DFT results

DFT-PBEsol run on trigonal ordered ZnSe0.5Te0.5 in P3m1 (remark: without LO-TO splitting) finished: highest zone-center phonon = 212 cm⁻¹
MACE-MPA-0 (machine-learned potential) run on ordered AlSe0.5S0.5, 2D slab, -1% biaxial strain in its plane (remark: without LO-TO splitting) finished: highest zone-center phonon = 428 cm⁻¹
SevenNet-l3i5 (machine-learned potential) run on tetragonal AIS, -3% biaxial strain in the (110) plane (remark: without LO-TO splitting) finished: highest zone-center phonon = 307 cm⁻¹
PET-MAD-S 1.6 (machine-learned potential) run on hexagonal TaTiAl6 in P-6m2 (remark: without LO-TO splitting) finished: highest zone-center phonon = 385 cm⁻¹
MACE-MPA-0 (machine-learned potential) run on CdZn3O4 in R3m (remark: without LO-TO splitting) finished: highest zone-center phonon = 549 cm⁻¹
PBE+D3(BJ) run on rhombohedral GaAlAsSb in R3m (remark: without LO-TO splitting) finished: highest zone-center phonon = 327 cm⁻¹
GFN1-xTB (tight binding) run on wurtzite Si0.5Ge0.5 in P63mc, -2.4% biaxial strain in the (11-20) plane (remark: without LO-TO splitting) finished: highest zone-center phonon = 355 cm⁻¹; vs lab value: Si0.5Ge0.5 (diamond-type random alloy, Fd-3m): highest zone-centre phonon = 490 cm⁻¹ (film, 300 K, Raman scattering)
GFN1-xTB (tight binding) run on tetragonal InGa6YN8 in P-42m (remark: without LO-TO splitting) finished: highest zone-center phonon = 544 cm⁻¹
vdW-DF-C09 run on hexagonal tantalum ditelluride in P63/mmc (remark: without LO-TO splitting) finished: highest zone-center phonon = 217 cm⁻¹
DFT (LDA) run on Si2GeSn in P-4m2, +2.4% biaxial strain in the (001) plane (remark: without LO-TO splitting) finished: highest zone-center phonon = 363 cm⁻¹
WC run on tungsten telluride, 2D slab, +3% biaxial strain in its plane (remark: without LO-TO splitting) finished: highest zone-center phonon = 233 cm⁻¹
rVV10 run on trigonal Pb2Bi2Te5 in P-3m1 (remark: without LO-TO splitting) finished: highest zone-center phonon = 129 cm⁻¹
PBE+D3(BJ) run on trigonal ZrTiS2Se2 in P3m1, -2% biaxial strain in the (0001) plane (remark: without LO-TO splitting) finished: highest zone-center phonon = 358 cm⁻¹
MACE-MPA-0 (machine-learned potential) run on hexagonal YCo3AlSi in P63/mmc (remark: without LO-TO splitting) finished: highest zone-center phonon = 437 cm⁻¹
EAM (force field) run on cubic Cu2AuAl in Fm-3m (remark: without LO-TO splitting) finished: highest zone-center phonon = 237 cm⁻¹
MACE-MPA-0 (machine-learned potential) run on monoclinic Ga3PAs2 in Cm, +2% uniaxial strain along [010], other dimensions held (remark: without LO-TO splitting) finished: highest zone-center phonon = 324 cm⁻¹
SevenNet-l3i5 (machine-learned potential) run on zincblende indium(III) arsenide in F-43m, +3% biaxial strain in the (110) plane (remark: without LO-TO splitting) finished: highest zone-center phonon = 196 cm⁻¹; vs lab value: unstrained InAs (zinc blende, F-43m): highest zone-centre phonon = 218.7 cm⁻¹ (300 K, micro-Raman backscattering)
PET-OMAD-S (machine-learned potential) run on cubic Zr3Ni3Sb4 in I-43d (remark: without LO-TO splitting) finished: highest zone-center phonon = 278 cm⁻¹
vdW-DF-cx run on tetragonal AlCu in P4/mmm (remark: without LO-TO splitting) finished: highest zone-center phonon = 282 cm⁻¹
DFT-PBEsol run on monoclinic LaVMo2 in P2/m (remark: without LO-TO splitting) finished: highest zone-center phonon = 250 cm⁻¹
MACE-MPA-0 (machine-learned potential) run on Pt3CuAl4 in R3 (remark: without LO-TO splitting) finished: highest zone-center phonon = 331 cm⁻¹
EAM (force field) run on hcp aluminum (remark: without LO-TO splitting) finished: highest zone-center phonon = 275 cm⁻¹
PBE+D3(BJ) run on NaHF2 in R-3m, -2.4% uniaxial strain along [0001] (remark: doubtful; without LO-TO splitting) finished: highest zone-center phonon = 1684 cm⁻¹; vs lab value: unstrained NaHF2 (R-3m): highest zone-centre phonon = 1500 cm⁻¹ (A2u, HF2 asymmetric stretch, broad band, vibrational and neutron spectroscopy)
DFT-PBE run on trigonal GaBNP in P3m1, at 5 GPa (remark: without LO-TO splitting) finished: highest zone-center phonon = 887 cm⁻¹
DFT-PBEsol run on ZrPI, 2D slab, +1% biaxial strain in its plane (remark: without LO-TO splitting) finished: highest zone-center phonon = 314 cm⁻¹
DFT (LDA) run on 1T-tin(IV) selenide, -1.5% biaxial strain in the (0001) plane (remark: without LO-TO splitting) finished: highest zone-center phonon = 251 cm⁻¹
PET-OMAD-S (machine-learned potential) run on tetragonal ordered Hf0.5Zr0.5Se2 in P-4m2 (remark: without LO-TO splitting) finished: highest zone-center phonon = 236 cm⁻¹
PET-MAD-S 1.6 (machine-learned potential) run on SnSiGe2 in I-42d, -3% biaxial strain in the (001) plane, other dimensions held (remark: without LO-TO splitting) finished: highest zone-center phonon = 420 cm⁻¹
DFT-PBE run on cubic PtCuNi in F-43m (remark: without LO-TO splitting) finished: highest zone-center phonon = 242 cm⁻¹
SevenNet-l3i5 (machine-learned potential) run on L10 NiFe in P4/mmm, at 5 GPa (remark: without LO-TO splitting) finished: highest zone-center phonon = 251 cm⁻¹
MACE-MPA-0 (machine-learned potential) run on Bi2Te2Se, 2D slab, +0.8% biaxial strain in its plane (remark: without LO-TO splitting) finished: highest zone-center phonon = 185 cm⁻¹
SevenNet-0+D3(BJ) (machine-learned potential) run on monoclinic In3TeSeS in Cm (remark: without LO-TO splitting) finished: highest zone-center phonon = 267 cm⁻¹